Calculated properties

Calculations on In3Ga3P4As2 [P3m1] with r2SCAN yield a min. optical phonon freq. at Γ (imag. as negative) of 35.06 1/cm, an average lattice thermal conductivity at 300 K of 19.31 W/(m K), a κ_L perpendicular to c at 300 K of 22.84 W/(m K) and an isotropic average of the lattice thermal conductivity tensor at 300 K in the absence of isotopic disorder of 19.52 W/(m K).
With HISS, we obtain for yttrium scandium indium nitride (YScIn2N4) [P4mm, no. 99] (biaxial ε_∥ = +1%, (001) plane) (remark: without LO-TO splitting) a top zone-centre optical mode of 680 1/cm.
With PBEsol, we obtain for villiaumite (NaF) a Poisson's ratio ν_H in the Hill approximation of 0.234, a polycrystalline longitudinal sound velocity of 5.712 km s⁻¹, a polycrystalline shear wave velocity of 3.364 km s⁻¹ and an elastic-constant Debye temperature T_D of 477.9 K. When it is measured, the Poisson's ratio is 0.24 (cubic, 293 K, polycrystal average from single-crystal data), the longitudinal speed of sound is 5.66 km/s (rock salt, polycrystal), the transverse speed of sound is 3.323 km/s (NaCl structure, polycrystal, derived from elastic constants and density, VRH average) and the Debye temperature is 473 K (298 K, from elastic constants).
Calculations on Mg2CdZnO4 [R-3m] (+3% uniaxial strain along [0001], other dimensions held) with r2SCAN yield a calculated bandgap of 2.16 eV.
With HSE06+D3(BJ), we obtain for ReNbS3Se [P3m1, no. 156] a mean density of states in a window of roughly ±0.2 eV centred on E_F of 0.364 states/eV per atom, a spin polarisation of the electronic states near the Fermi level of 51.67 % and a largest on-site spin moment of 0.398 Bohr magnetons.
With HSE06, we obtain for intermetallic MgYAuGa [F-43m, no. 216] (remark: without LO-TO splitting) a top zone-centre optical mode of 210 1/cm.
With PBEsol, we obtain for TaTi2GeSi5 [C2, no. 5] a formation enthalpy of -0.61 eV per atom.
With HSE06, we obtain for TaCo3 [Fmmm] (remark: doubtful) a mean atomic volume of 12.8 Å³/atom. When TaCo3 (Pm-3m) is measured, the volume is 12.36 Å³/atom (diffraction).
With SCAN, we obtain for TaHfInC [P-3m1] (on the lattice of TaNbInC) a mean density of states in a window of roughly ±0.2 eV centred on E_F of 0.266 states/eV per atom.
Calculations on MoCuO4-III [P-1, no. 2] with HSE06 (remark: not the ground state) yield a largest on-site spin moment of 0.769 Bohr magnetons.
Calculations on InBPSb [R3m, no. 160] with PBEsol yield a mean atomic volume of 20.7 Å³/atom.
Calculations on LaRu [Pm-3m] with PBEsol yield an electron-phonon interaction constant lambda of 1.383 and an electronic mean free path at T = 300 K of 2.597 nm.
Calculations on HfTi5N6 [P-6m2] with PET-MAD-S 1.6 (machine-learned potential) yield a min. optical phonon freq. at Γ (imag. as negative) of 85.95 1/cm.
Calculations on barium magnesium selenide (BaMgSe2) [Cmcm, no. 63] with PET-OMat-S (machine-learned potential) (remark: without LO-TO splitting) yield a top zone-centre optical mode of 304 1/cm.
Calculations on potassium barium bismuth antimonide (K2Ba2BiSb) [P-4m2, no. 115] (biaxial ε_∥ = -1.5%, (100) plane) with r2SCAN yield a calculated bandgap of 1.33 eV.
With HSE06, we obtain for lead germanide (PbGe3) [R3m, no. 160] a formation enthalpy of 0.20 eV per atom.